Calculated properties

Compound; Symmetry; System; Method; Remark; Calculated band gap [eV]; lab value
BiCa₄I₅; I4/mmm, tetragonal; -; r2SCAN+D4; -; 2.03; -
Li₆NI₃; I4/m, tetragonal; -; RPBE; -; 2.58; -
Sc₃Li₂NaN₃Cl₃; Cm, monoclinic; -1.2% biaxial strain in the (010) plane; optB88-vdW; -; 3.52; -
In₂NP; P3m1, trigonal; -; B3LYP; doubtful: the k-mesh, or the interpolation on it, may be too coarse; 0.46; -
Ti₂SrPbO₆; P4mm, tetragonal; on the lattice of BaSrTi2O6; r²SCAN; -; 2.19; Pb0.5Sr0.5TiO3 (alloy): optical gap = 3.55 eV (film)
AlB₇N₆As₂; Pm, monoclinic; -; PBE+D3(BJ); -; 0.00; -
w-boron nitride; -; -1% uniaxial strain along [1-100]; PBE; -; 5.14; unstrained BN (hexagonal (hBN), P63/mmc): optical gap = 5.9 eV (electron energy loss spectroscopy)
CuPt-ordered GaInSb₂; -; -2.4% biaxial strain in the (0001) plane; PBE+D3(BJ); -; 0.00; unstrained Ga0.5In0.5Sb (alloy, F-43m): band gap = 0.34 eV